First-principles data

We ran PET-OMAD-S (machine-learned potential) on TaW2Mo3N6 (space group P3m1) (-0.75% biaxial strain in the (11-20) plane) and found that its volume is 11.7 Å³/atom.
We ran r²SCAN on Ti2CuAl (space group Cmmm) (+3.6% uniaxial strain along [100], other dimensions held) and found that its average nearest-neighbor distance ⟨dNN⟩ is 2.788 Å, its shortest Ti–neighbor distance in the first coordination shell is 2.788 Å and its longest Ti–X distance (X = first-shell neighbor) is 2.894 Å.
When ZnS (space group P6_3/mmc) is calculated with LDA (remark: doubtful: it includes the strain energy of another functional's geometry), the formation energy from the elements is -0.60 eV atom⁻¹. Experimentally, ZnS (phase not stated) has a formation enthalpy of -205.6 kJ/mol (298 K).
When ordered W0.75Mo0.25O2 (space group P-6m2) is calculated with rVV10, the Voigt–Reuss–Hill shear modulus is 59.36 GPa, the VRH-averaged elastic modulus E is 150.9 GPa, the elastic stiffness constant C11 is 490.8 GPa, the elastic stiffness constant C12 is 167.5 GPa and the elastic stiffness constant C13 is 14.46 GPa.
We ran PET-OMat-S (machine-learned potential) on ordered CuAl0.5Ga0.5O2 (space group Imm2) (+0.5% (001) biaxial strain) and found that its volume is 10.9 Å³/atom.
When TiNbSi4 (space group Pmma) (-3% biaxial strain in the (001) plane) is calculated with PBEsol, the mean density of states in a window of roughly ±0.4 eV centred on EF is 0.346 states/eV per atom, the E_strain is 33.17 meV/atom and the mean in-plane normal stress in the tension-positive convention is -12.85 GPa.
We ran PBE on wurtzite ZnTe (space group P6_3mc) (+1.6% (0001) biaxial strain) (remark: doubtful) and found that its ε(0) is 12.1. When unstrained ZnTe (cubic, F-43m) is measured, the static permittivity is 10.4 (300 K).
We ran PBEsol on Fe4CoPt2Ni (space group Amm2) (sheared by +3.6% between the [001] and [010] axes) and found that its average nearest-neighbor distance ⟨dNN⟩ is 2.486 Å, its shortest Co–neighbor distance in the first coordination shell is 2.416 Å and its longest Co–X distance (X = first-shell neighbor) is 2.733 Å.
We ran LDA on delta-NbN and found that its mean density of states in a window of roughly ±0.2 eV centred on EF is 0.471 states/eV per atom.
When InGa2As3 (space group I-4m2) (-0.8% (001) biaxial strain) is calculated with RPBE, the volume is 26.7 Å³/atom.
We ran PBEsol on GaPO4 (space group I-4) and found that its Voigt–Reuss–Hill shear modulus is 19.05 GPa, its VRH-averaged elastic modulus E is 45.50 GPa, its elastic stiffness constant C11 is 56.80 GPa, its elastic stiffness constant C12 is -9.29 GPa and its elastic stiffness constant C13 is 21.20 GPa.
When Ta2Br (space group C2/m) is calculated with PBE, the mean density of states in a window of roughly ±0.2 eV centred on EF is 0.773 states/eV per atom and the mean carrier speed at the Fermi energy is 3.701 10⁵ m/s.
When TaSbO5 (space group Amm2) is calculated with LDA, the hole eff. mass (directional harmonic avg.) is 1.992 mₑ.
We ran PBEsol on NbCoCu (space group Imma) (uniaxially strained by +2.4% along [001]) and found that its longest Cu–X distance (X = first-shell neighbor) is 2.403 Å and its average strain perpendicular to the loading direction is -0.821 %.
We ran PBE on CuAu-ordered GaInSb2 (space group P-4m2) and found that its volume is 33.6 Å³/atom.
We ran HSEsol on a sheet of CdI2 (+2% biaxial strain in its plane) and found that its calculated minimum direct energy gap is 3.683 eV.
When Na2GeO3 (space group Cmc21) (+3% biaxial strain in the (001) plane) is calculated with r²SCAN, the longest Ge–X distance (X = first-shell neighbor) is 1.827 Å and the strain perpendicular to the (001) plane is -2.140 %.
When ScMnB4 (space group Pbam) is calculated with PBE, the net magnetic moment μ is 0.14 μ_B/atom.
We ran PBE on Lu2Mn3Co4 (space group R-3m) and found that its net magnetic moment μ is 0.91 μ_B/atom.
When TlGaSeTe (space group R3m) is calculated with PBE+D3(BJ), the volume is 29.5 Å³/atom.
We ran PBE on cubic LaAlO3 (space group Pm-3m) and found that its volume is 11.1 Å³/atom. Experiment gives it a volume of 11.11 Å³/atom (diffraction).
When orthorhombic perovskite BaTiO3 (+1% (100) biaxial strain) is calculated with PBEsol, the calculated band gap is 2.21 eV. Measurements on BaTiO3 (P4mm) find a band gap of 3.2 eV (undoped).
When Ba2TaSnO6 (space group P4/mmm) (+2.4% (100) biaxial strain) is calculated with PET-OMat-S (machine-learned potential), the volume is 15.6 Å³/atom.
We ran r²SCAN on cubic Rb3Bi (uniaxially strained by -0.75% along [111]) and found that its volume is 45.3 Å³/atom.
When an isolated sheet of HfSnS2Se2 (+1.5% uniaxial strain along the shortest lattice vector) is calculated with PBE, the E_strain is 1.711 meV/atom and the 2D uniaxial stress σ (positive in tension) is 0.929 N/m.
When TiSiO4 (space group Cmmm) is calculated with SCAN, the electron effective mass m* is 0.91 mₑ.
We ran PBE+D3(BJ) on AuAg2In3 (space group Amm2) and found that its mean density of states in a window of roughly ±0.2 eV centred on EF is 0.297 states/eV per atom.
We ran r²SCAN on TiTaNb2Ru4 (space group Amm2) (at p = 4 GPa) and found that its mean density of states in a window of roughly ±0.2 eV centred on EF is 0.872 states/eV per atom.
We ran PBEsol on KLaZr2O6 (space group Amm2) (remark: without LO-TO splitting) and found that its maximum zone-center phonon frequency (no LO-TO splitting) is 746 cm^-1.
When ordered SnTiS0.5Se3.5 (space group P3m1) is calculated with HSEsol (remark: doubtful: the step to a band edge, which was taken from another method's bands, may not hold here), the calculated band gap is 0.53 eV.
When Ge5SiN8 (space group R-3m) is calculated with r²SCAN+rVV10, the electron effective mass m* is 0.38 mₑ.
We ran PBEsol on AlN (space group F-43m) (+1.5% (111) biaxial strain) and found that its E_strain is 6.893 meV/atom and its mean in-plane normal stress in the tension-positive convention is 6.995 GPa.